* skutterudite CeOs4P12: hybrid DFT (HSE06) (remark: in its own antiferromagnetic order) magnetic moment per atom 0.0 μB/atom
* Au2Ti (space group I4/mmm): RPBE (remark: in its own antiferromagnetic order) magnetic moment per atom 0.0 μB/atom
* olivine-type beryllium aluminate: AM05 volume per atom 8 Å^3/atom; vs measured: volume = 8.14 Å³/atom (diffraction)
* PbVO2(SeO3)F (space group Pbca): hybrid DFT (HSE06) cell parameter a 8.230 Å, b-axis lattice constant 13.148 Å, c 9.935 Å; vs measured: a = 8.147, b = 13.026, c = 9.812 Å (293 K, diffraction, on the paper's own axes)
* ilmenite iron(II) titanate (space group R-3): vdW-DF3-opt2 μ_spin(Fe) 3.34 Bohr magnetons; vs measured: ordered moment = 4 μB (ilmenite, for Fe)
* Ba3Bi2O9Te (space group P-3c1): vdW-DF-cx volume per atom 16 Å^3/atom; vs measured: volume = 16.41 Å³/atom (diffraction)
* sulvanite copper niobium selenide (space group P-43m): B3LYP volume per atom 25 Å^3/atom
* BSb (space group F-43m): r2SCAN+rVV10, corrected for spin-orbit coupling computed energy gap 0.7 eV
* LuNi2B2C (lutetium nickel borocarbide) (space group I4/mmm): DFT-PBE magnetic moment per atom 0.0 μB/atom
* K4Si23 (space group Pm-3n): r2SCAN+D3 ΔE_f 0.0 eV atom⁻¹
* black orthorhombic cesium lead iodide, structure relaxed with r2SCAN+rVV10: an optimally tuned hybrid with spin-orbit coupling computed energy gap 1.9 eV
* In4Se3 (tetraindium triselenide) (space group Pnnm): hybrid DFT (HSE06) volume per atom 29 Å^3/atom
* Cu2Sc (space group I4/mmm): r2SCAN+rVV10 cell parameter a 3.254 Å, c 8.303 Å
* MgNb2O6 (space group Pbcn): HSEsol static dielectric constant κ 20; vs measured: static permittivity = 21.4 (ceramic, microwave frequency)
* double perovskite cesium sodium iron chloride: r2SCAN+rVV10 cohesion energy 3.47 eV atom⁻¹
* AlN (aluminum nitride): optB86b-vdW bulk modulus B_0 198 GPa; vs measured: bulk modulus = 207.9 GPa (wurtzite)
* CdCl2-type cobalt chloride: optB86b-vdW ΔE_f -0.7 eV atom⁻¹; vs measured: formation enthalpy = -313 kJ/mol (CdCl2 type)
* Y-124 (Y-124): HSEsol, Reuss's bound, as under hydrostatic pressure bulk modulus B_0 118 GPa; vs measured: bulk modulus = 118 GPa (powder, neutron diffraction)
* pyrophanite (MnTiO3) (space group R-3): r2SCAN+U ΔE_f -2.8 eV atom⁻¹; vs measured: formation enthalpy = -1350.7 kJ/mol (pyrophanite, 298 K)
* BaV2O6·H2O (space group P212121): B3LYP (remark: it relaxed far from the starting structure) stiffness matrix element C33 19.2 GPa, stiffness matrix element C44 9.0 GPa, stiffness matrix element C66 23.0 GPa
* LiLuF4 (space group I41/a): r2SCAN+D3 bulk modulus B_0 96 GPa; vs measured: bulk modulus = 85 GPa (scheelite, 298 K, Birch-Murnaghan fit, synchrotron powder XRD)
* Fe2TiO4 (space group Imma): HSEsol volume per atom 11 Å^3/atom; vs measured: Fe2TiO4 (Fd-3m): volume = 11.14 Å³/atom (diffraction)
* rhombohedral bismuth selenide (space group R-3m): optB88-vdW bulk modulus B_0 34 GPa; vs measured: bulk modulus = 32.9 GPa (powder, equation-of-state fit)
* Al2NiY (space group Cmcm): vdW-DF3-opt2 cell parameter a 4.029 Å, b-axis lattice constant 10.219 Å, c 6.839 Å
* almandine (Al2Fe3O12Si3): DFT (r2SCAN) cohesion energy 6.02 eV atom⁻¹
* mcconnellite (cuprous chromite): DFT-PBEsol highest zone-center phonon frequency with LO-TO splitting 728 cm^-1
* ClMoNa3O4 (space group P4/nmm): r2SCAN0 ΔE_f -2.2 eV atom⁻¹
* laurite (ruthenium disulfide): PET-OMATPES (a learned potential that was trained on r2SCAN), at its own relaxed structure and not DFT's volume per atom 15 Å^3/atom; vs measured: volume = 14.72 Å³/atom (diffraction)
* TaCl4 (tantalum tetrachloride) (space group C2/m): PET-MAD (a learned potential that was trained on r2SCAN), at its own relaxed structure and not DFT's ΔE_f -1.6 eV atom⁻¹; vs measured: formation enthalpy = -705 kJ/mol (monoclinic, 298 K)
* Mo (molybdenum): SCAN isotropic modulus of rigidity 129 GPa, polycrystalline Young's modulus E 335 GPa, polycrystalline Poisson's ratio ν 0.300, stiffness matrix element C11 504 GPa, stiffness matrix element C12 166 GPa, stiffness matrix element C13 166 GPa; vs measured: shear modulus = 116 GPa (bcc), Young's modulus = 343 GPa (298 K, wire), Poisson's ratio = 0.31 (polycrystal, arc-cast), C11 = 465 GPa (body-centered cubic, quoted earlier experiment), C12 = 172.4 GPa (single crystal, 298 K, adiabatic)
* GaP (gallium phosphide), using the r²SCAN-relaxed structure: DD-RSH-CAM with spin-orbit coupling computed energy gap 2.3 eV; vs measured: band gap = 2.26 eV (300 K)
* HgCl (mercurous chloride) (space group I4/mmm): PET-OMat, harmonic, on a structure that the potential relaxed and DFT didn't (remark: without LO-TO splitting) top zone-centre optical mode 272 cm^-1; vs measured: highest zone-centre phonon = 275 cm⁻¹ (Raman scattering)